| Compound | Space group | Case | Theory | Result | expt. |
|---|---|---|---|---|---|
| NbTi3O8 | Pmm2, no. 25 | - | r²SCAN | lattice constant a 3.856 Å; lattice constant b 6.073 Å; lattice constant c 8.959 Å | - |
| Cs2AgSbI6 (cesium silver antimony iodide) | P4/mmm, no. 123 | - | GGA-PBEsol | lattice constant a 5.895 Å; lattice constant c 12.06 Å; density 4.979 g/cm³; mean distance to the nearest neighbour 3.148 Å; mean distance from Cs to its 12 nearest neighbours 4.217 Å | - |
| Fe4CoPt5 | P4/mmm, no. 123 | - | GGA-PBEsol | lattice constant a 2.676 Å; lattice constant c 18.62 Å; density 15.66 g/cm³; mean distance to the nearest neighbour 2.650 Å; shortest distance between two atoms 2.631 Å | - |
| In3Ga2AlP6 | P3m1 | Cd substituting for Ga (site 1 of 2), 1 in 6 | GGA-PBEsol | lattice constant a 4.019 Å; lattice constant c 19.69 Å; mean distance from the doped site to its 4 nearest neighbours 2.535 Å; change in volume per atom 0.936 % | - |
| stishovite (silica) | P42/mnm, no. 136 | substitutional N on the O site (NO), under +1% of biaxial strain in the (001) plane, 1 in 16 | GGA-PBE | lattice constant a 4.276 Å; lattice constant c 2.692 Å; mean distance from the doped site to its 3 nearest neighbours 1.823 Å; change in volume per atom 0.535 % | - |
| orthorhombic La-123 | - | - | GGA-PBE | lattice constant a 3.911 Å; lattice constant b 3.969 Å; lattice constant c 11.92 Å | a = 3.897, b = 3.934, c = 11.791 Å (X-ray powder diffraction, on the paper's own axes) |
| In3GaSe4 | P3m1, no. 156 | substitutional S on the Se site (SSe) (site 1 of 4), 1 in 16 | PBE+D3(BJ) | lattice constant a 3.958 Å; lattice constant c 16.45 Å; mean distance from the doped site to its 3 nearest neighbours 2.540 Å; change in volume per atom -0.602 % | - |
| WSeTe | - | In substituting for W in a sheet, 1 in 12 | GGA-PBEsol | lattice constant a 3.428 Å; height between the outermost atoms 3.641 Å; mean distance from the doped site to its 6 nearest neighbours 2.835 Å; change in area per atom 2.760 % | - |
| Li3BS3 (lithium orthothioborate) | Pnma, no. 62 | substitutional Be on the B site (BeB), 1 in 4 | GGA-PBEsol | lattice constant a 8.165 Å; lattice constant b 9.822 Å; lattice constant c 6.171 Å; mean distance from the doped site to its 3 nearest neighbours 2.017 Å; change in volume per atom -0.616 % | - |
| Co2NiSi6 | P-3m1, no. 164 | - | LDA | lattice constant a 3.754 Å; lattice constant c 9.146 Å; density 5.133 g/cm³; mean distance to the nearest neighbour 2.272 Å; shortest distance between two atoms 2.252 Å | - |
| KSbS2 | C2/c, no. 15 | - | GGA-PBE | lattice constant a 8.870 Å; lattice constant b 9.474 Å; lattice constant c 6.977 Å; density 2.995 g/cm³; mean distance to the nearest neighbour 2.662 Å; β of the conventional cell 121.7 ° | a = 8.75, b = 8.98, c = 6.84 Å (on the paper's own axes), density 3.19 g/cm³ (direct density measurement) |
| Pd (palladium) | Fm-3m, no. 225 | substitutional Pt (PtPd), 1 in 27 | GGA-PBE | lattice constant a 3.945 Å; mean distance from the doped site to its 12 nearest neighbours 2.789 Å; change in volume per atom 0.052 % | - |
| Ge2N2O | - | (110) slab, about 9 Å thick | GGA-PBE | lattice constant a 4.928 Å; lattice constant b 9.853 Å; mean distance to the nearest neighbour 1.797 Å; height between the outermost atoms 7.168 Å | - |
| ZrSiSe | P4/nmm | - | GGA-PBEsol | lattice constant a 3.593 Å; lattice constant c 8.345 Å | a = 3.63 Å (tetragonal) |
| Ti4NbC2N3 | R3m, no. 160 | substitutional O on the N site (ON) (site 1 of 3), 8.33% O | r²SCAN | lattice constant a 3.054 Å; lattice constant c 37.33 Å; mean distance from the doped site to its 6 nearest neighbours 2.227 Å; change in volume per atom 0.232 % | - |
| Cd2YBiO4Br2 | Pm, no. 6 | - | GGA-PBEsol | lattice constant a 6.579 Å; lattice constant b 4.180 Å; lattice constant c 7.651 Å; β of the conventional cell 91.81 ° | - |
| TiNbRuMo | F-43m, no. 216 | - | GGA-PBEsol | lattice constant a 6.241 Å | - |
| Al7As4Sb3 | R3m, no. 160 | - | GGA-PBEsol | lattice constant a 4.163 Å; lattice constant c 71.56 Å | - |
| GeC | Cm | Sb substituting for Ge (site 5 of 5), 1 in 15 | r²SCAN | lattice constant a 5.642 Å; lattice constant b 3.257 Å; lattice constant c 13.44 Å; mean distance from the doped site to its 4 nearest neighbours 2.123 Å; change in volume per atom 2.490 % | - |
| KBa4Sb3O | I4/mcm, no. 140 | - | r²SCAN | lattice constant a 8.905 Å; lattice constant c 16.68 Å | a = 8.824, c = 16.594 Å |
| In2GaP3 | P3m1, no. 156 | - | GGA-PBEsol | lattice constant a 4.054 Å; lattice constant c 9.949 Å | - |
| Hf2SeTe3 | P3m1, no. 156 | substitutional P on the Se site (PSe), 1 in 4 | PBE+D3(BJ) | lattice constant a 3.830 Å; lattice constant c 13.30 Å; mean distance from the doped site to its 3 nearest neighbours 2.565 Å; change in volume per atom 1.121 % | - |
| WZ gallium arsenide | - | substitutional Sc on the Ga site (ScGa), 1 in 24 | GGA-PBEsol | lattice constant a 4.003 Å; lattice constant c 6.590 Å; mean distance from the doped site to its 4 nearest neighbours 2.583 Å; change in volume per atom 1.073 % | - |
| MnFePtNi5 | Pmm2, no. 25 | substitutional Au on the Pt site (AuPt) (next to 4 Mn, 6 Ni and 2 Pt), 1 in 4 | GGA-PBE | lattice constant a 3.654 Å; lattice constant b 7.246 Å; lattice constant c 7.276 Å; mean distance from the doped site to its 12 nearest neighbours 2.672 Å; change in volume per atom 0.626 % | - |
| rhombohedral indium oxide | - | - | GGA-PBEsol | lattice constant a 5.507 Å; lattice constant c 14.52 Å; density 7.255 g/cm³; mean distance to the nearest neighbour 2.129 Å; shortest distance between two atoms 2.129 Å | a = 5.487, c = 14.51 Å (α, corundum), density 7.3115 g/cm³ (α, corundum) |
| Mg4S3Te | Pm | Br substituting for Te (site 2 of 2), 1 in 4 | r²SCAN | lattice constant a 9.801 Å; lattice constant b 4.099 Å; lattice constant c 9.916 Å; mean distance from the doped site to its 4 nearest neighbours 2.783 Å; change in volume per atom -0.807 % | - |
| ScAlN2 | C2/m, no. 12 | substitutional Ga on the Al site (GaAl), under +1% of biaxial strain in the (001) plane ({311} on the underlying cubic axes), 1 in 8 | GGA-PBEsol | lattice constant a 10.13 Å; lattice constant b 3.055 Å; lattice constant c 5.253 Å; mean distance from the doped site to its 6 nearest neighbours 2.170 Å; change in volume per atom 0.326 % | - |
| tetragonal thallium monosulfide | I4/mcm, no. 140 | substitutional Pb on the Tl site (PbTl) (10-fold site), 1 in 16 | r²SCAN | lattice constant a 7.770 Å; lattice constant c 6.937 Å; mean distance from the doped site to its 10 nearest neighbours 3.296 Å; change in volume per atom -2.178 % | - |
| β-molybdenum monoboride | Cmcm, no. 63 | - | GGA-PBEsol | lattice constant a 3.134 Å; lattice constant b 8.465 Å; lattice constant c 3.071 Å | a = 3.142, b = 8.496, c = 3.072 Å (on the paper's own axes) |
| ZrOS | P213 | N substituting for O, 12.5% N | LDA | lattice constant a 5.646 Å; mean distance from the doped site to its 3 nearest neighbours 2.046 Å; change in volume per atom 0.126 % | - |
| WRe3O12 | Pmm2, no. 25 | - | rVV10 | lattice constant a 3.775 Å; lattice constant b 3.799 Å; lattice constant c 14.05 Å | - |
| Li4Zn4As3P | P-43m | - | GGA-PBE | lattice constant a 5.916 Å | - |